Calculated properties

1. AgNi4Sn in F-43m: MACE-MPA-0 (machine-learned potential) (remark: without LO-TO splitting) highest-frequency Γ mode without LO–TO splitting 305 cm⁻¹
2. VRh4 in I4/m: PET-OMat-S (machine-learned potential) E_form -0.24 eV per atom
3. wurtz-stannite Cu2CdSiS4, +1.5% uniaxial strain along [010]: r²SCAN lowest zone-centre optic mode frequency (negative when imaginary) 52.29 cm⁻¹, ⟨ε∞⟩ 6.714, n_avg (long-wavelength limit, mean over directions) 2.591
4. stannite Cu2CdSnSe4: HSE06 calculated lowest direct bandgap 0.609 eV [observed: band gap 0.96 eV]
5. W2SeSO8 in Cm: HISS calculated VBM–CBM gap 1.37 eV
6. LiNbTe2 in P63/mmc: HSE06 (remark: without LO-TO splitting) highest-frequency Γ mode without LO–TO splitting 343 cm⁻¹
7. B2S2O9 in C2: LDA calculated VBM–CBM gap 6.89 eV
8. RbIF2 in P63/mmc: vdW-DF3-opt1 (remark: without LO-TO splitting) highest-frequency Γ mode without LO–TO splitting 465 cm⁻¹
9. Pt3Ni2In in P4/mmm: PBEsol+DMFT calculated VBM–CBM gap 0.00 eV
10. ScBiS3 in R3c: r²SCAN calculated VBM–CBM gap 1.89 eV
11. TaSnSSe3 in P3m1, +3% shear strain between [11-20] and [1-100]: rev-vdW-DF2 density of states N(E) averaged over approximately EF ± 0.2 eV 0.381 states/eV per atom, ΔE vs. the undeformed cell 3.073 meV/atom, shear stress σs 1.358 GPa
12. Cs2AuGaH6 in Cm: DD-RSH-CAM calculated VBM–CBM gap 5.51 eV
13. Pt3Cu2 in R-3m, at 16 GPa: r²SCAN calculated VBM–CBM gap 0.00 eV
14. CuSeO3 in P-1: rVV10 (remark: not the ground state) lowest zone-centre optic mode frequency (negative when imaginary) 83.20 cm⁻¹
15. V2MoSi in P42/mmc: LDA density of states N(E) averaged over approximately EF ± 0.2 eV 0.711 states/eV per atom
16. LiYRhBi in F-43m: TM electron band mass 0.92 m_0
17. WAg2Cu in P4/mmm: HSE06 (remark: doubtful) average band velocity magnitude at EF 5.805 10⁵ m/s
18. BaCrO3 in Pm-3m, on the lattice of BaMoO3: MACE-MPA-0 (machine-learned potential) lowest zone-centre optic mode frequency (negative when imaginary) -114.3 cm⁻¹
19. ZrTi2GeO8 in I-4: MACE-MPA-0 (machine-learned potential) cell volume per atom 10.4 Å3/atom
20. Be2Si2Bi3Sb in C2: r²SCAN cell volume per atom 26.5 Å3/atom
21. FeB-type ZrSi: r²SCAN bulk modulus B 149 GPa
22. Zr3C2P in P63/mmc: LDA cell volume per atom 14.3 Å3/atom
23. LiCuGa2Se2S2 in C2, +2.4% biaxial strain in the (010) plane: r²SCAN lowest zone-centre optic mode frequency (negative when imaginary) 73.77 cm⁻¹
24. ordered Cd0.25Zn0.75O in P-4m2: r²SCAN mh* (harmonic average over directions) 0.388 m_0
25. Si3GeC6 in Cm, -0.75% biaxial strain in the (100) plane: GGA-PBEsol lowest zone-centre optic mode frequency (negative when imaginary) 160.9 cm⁻¹
26. Zr3Nb3Ir2 in Pmm2: GGA-PBEsol bulk resistivity at room temperature 36.8 μΩ-cm
27. ordered Mg0.25Zn0.75Se in P-4m2: r²SCAN εs 8.7
28. B6Sb5P in P31m, +4.5% shear strain between [11-20] and [0001]: r²SCAN+D3(BJ)-ATM (remark: without LO-TO splitting) highest-frequency Γ mode without LO–TO splitting 704 cm⁻¹
29. NbIrNiAl in F-43m: LDA density of states N(E) averaged over approximately EF ± 0.2 eV 1.091 states/eV per atom, average band velocity magnitude at EF 2.183 10⁵ m/s
30. PdAuO2 in P2/m: MACE-MPA-0 (machine-learned potential) maximum phonon frequency at Γ (simulation cell) 509.6 cm⁻¹
31. Li2BaCaSb2 in P-3m1: GGA-PBEsol (remark: without LO-TO splitting) highest-frequency Γ mode without LO–TO splitting 368 cm⁻¹
32. BeAg2SnSe4 in I-42m: GGA-PBEsol E_form -0.31 eV per atom